Computed values

Compound; Symmetry; System; Method; Remark; Result; measured
B1 PbS; -; -; DFT (r2SCAN); -; hole effective mass (harmonic mean over directions) 0.142 mₑ; hole mass = 0.1 m_e
Sn2HgCa; No. 123; -; LAK; doubtful; mean Fermi speed 6.875 10⁵ m/s; -
ordered Ge0.375Sn0.375Si0.25; No. 8; at 3 GPa; revPBE; -; N(EF) 0.026 states/eV per atom; -
MnCrNb2P2; No. 31; +1.5% shear strain between [100] and [010]; DFT-PBEsol; -; "D(E) averaged from about 0.4 eV below to about 0.4 eV above EF 0.743 states/eV per atom; spin polarization near EF -16.26 %; maximum atom-resolved spin moment 1.552 Bohr magnetons; E_strain 1.471 meV atom⁻¹; shear stress τ 2.397 GPa"; -
2H-GaSb; -; -; DFT-PBE; -; frequency of the lowest Γ-point optical mode (negative values denote imaginary frequencies) 38.08 cm-1; -
MgZn2O3; P3m1; +2.25% biaxial strain in the (0001) plane, other dimensions held; DFT-PBE; -; "average distance from each atom to its closest neighbor 2.029 Å; minimum distance from Zn to its nearest neighbors 2.034 Å; maximum distance from Zn to its first-shell neighbors 2.046 Å"; -
δ-Ni3Nb; -; -1.2% biaxial strain in the (010) plane; LDA (VWN); -; D(E) averaged from about 0.2 eV below to about 0.2 eV above EF 0.657 states/eV per atom; -
hexagonal BN; -; -2.4% uniaxial strain along [1-100], other dimensions held; HSE06@PBE; -; calculated minimum vertical band gap 4.906 eV; BN (hexagonal (layered), P63/mmc): smallest direct gap = 6.42 eV (film, 300 K, photocurrent excitation spectroscopy)
Ag3Co; No. 187; -2% biaxial strain in the (0001) plane; MACE-MPA-0 (machine-learned potential); -; mean atomic volume 16.0 Å3/atom; -
In2BN3; No. 156; -; B3LYP; -; calculated minimum vertical band gap 1.677 eV; -
2H-CuScO2; No. 194; -; GW (G₀W₀@PBE); -; calculated minimum vertical band gap 3.527 eV; CuScO2 (3-layer polytype, R-3m): optical gap = 3.88 eV (powder, UV-vis absorption spectra)
Sn2GaAgO6; No. 146; -; SevenNet-0 (machine-learned potential); -; mean atomic volume 12.3 Å3/atom; -
VRuCN; No. 156; -; SevenNet-l3i5 (machine-learned potential); -; mean atomic volume 9.7 Å3/atom; -
SnSSe; -; sheet; DFT-PBE; -; "cell parameter a 3.779 Å; average distance from each atom to its closest neighbor 2.654 Å; thickness excluding van der Waals radii 3.072 Å"; -
TiSiC2; No. 186; -; DFT-PBEsol; -; frequency of the lowest Γ-point optical mode (negative values denote imaginary frequencies) 102.9 cm-1; -
ReO3-type WO3; -; -0.5% biaxial strain in the (001) plane; PET-OMAD-S (machine-learned potential); -; mean atomic volume 13.7 Å3/atom; unstrained WO3 (P21/c): volume = 13.22 Å³/atom (diffraction)
Ti2N2O; No. 36; -; DFT-PBE; doubtful; hole effective mass (harmonic mean over directions) 2.021 mₑ; -
BiSbTe3; -; two-dimensional structure; DFT-PBEsol; -; calculated band gap 0.71 eV; -
Ru5Ta3B2; No. 127; -1.2% uniaxial strain along [110]; DFT-PBE; -; "D(E) averaged from about 0.4 eV below to about 0.4 eV above EF 0.259 states/eV per atom; E_strain 2.495 meV atom⁻¹; uniaxial normal stress (compression negative) -4.963 GPa"; -
K3Cl2Br; No. 164; +1% biaxial strain in the (0001) plane; LDA (VWN); -; CBM effective mass 0.36 mₑ; -
MgGeO3; C2/m; -; DFT-PBE; -; "minimum distance from Ge to its nearest neighbors 1.732 Å; maximum distance from Ge to its first-shell neighbors 1.841 Å"; -
WTaCSi; No. 160; +2% biaxial strain in the (0001) plane, other dimensions held; DFT-PBE; -; "D(E) averaged from about 0.2 eV below to about 0.2 eV above EF 0.735 states/eV per atom; mean Fermi speed 4.043 10⁵ m/s; E_strain 13.98 meV atom⁻¹; mean in-plane stress (negative in compression) 8.167 GPa"; -
In3Al2P5; I-4m2; -1% biaxial strain in the (001) plane; GFN1-xTB (tight binding); -; "E_strain 1.229 meV atom⁻¹; mean in-plane stress (negative in compression) -0.814 GPa"; -
Bi2RuFeO6; C2/m; -; DFT-PBEsol; -; mean atomic volume 12.2 Å3/atom; -